Formula & Symmetry & System & experiment & Functional & Volume [Å³/atom] \\
\hline
YVO3 & Imma & +2% uniaxial strain along [010] & unstrained YVO3 (Pnma): volume 11.14 Å³/atom (diffraction) & DFT-PBEsol & 11 \\